We ran PBE on Al2GeSiO7 (Cm, monoclinic) and found that its atomic volume is 10.8 Å³/atom.
Experimentally, unstrained Ti6BSi2 (P-62m) has a volume of 14.86 Å³/atom (diffraction). We ran MACE-MPA-0 (machine-learned potential) on Ti6BSi2 (P-62m, hexagonal) (-0.8% biaxial strain in the (0001) plane) and found that its atomic volume is 14.5 Å³/atom.
We ran WC on the tungsten carbide W2C (Pbcn, orthorhombic) and found that its atomic volume is 12.4 Å³/atom.
When PbSrZr2O6 (Amm2) is calculated with SevenNet-0+D3(BJ) (machine-learned potential), the atomic volume is 14.8 Å³/atom.
When Pb2ZrGeN4 (Cm) (at 20 GPa) is calculated with MACE-MPA-0 (machine-learned potential), the atomic volume is 14.0 Å³/atom.
We ran MACE-MPA-0 (machine-learned potential) on Mg2SnGeO6 (Cm) (-0.8% biaxial strain in the (100) plane) and found that its atomic volume is 12.1 Å³/atom.
We ran PBEsol on the titanium germanide TiGe (F-43m, cubic) and found that its atomic volume is 23.9 Å³/atom.
We ran PET-OMat-S+D3(BJ) (machine-learned potential) on ordered Sn0.125Si0.875C (R3m, rhombohedral) and found that its atomic volume is 10.9 Å³/atom.
We ran r2SCAN on ordered Si0.5Ge0.5 (Pmma, orthorhombic) and found that its atomic volume is 21.3 Å³/atom.
When In (I4/mmm) is measured, the volume is 26.14 Å³/atom (diffraction). We ran vdW-DF2 on In (R-3m, rhombohedral) and found that its atomic volume is 33.9 Å³/atom.
When PbMgC2N4 (C2/m, monoclinic) is calculated with PET-OMAD-S (machine-learned potential), the atomic volume is 13.7 Å³/atom.
We ran PBE on Ti3Co3GeSi2 (P-62m) (at 12 GPa) and found that its atomic volume is 12.5 Å³/atom.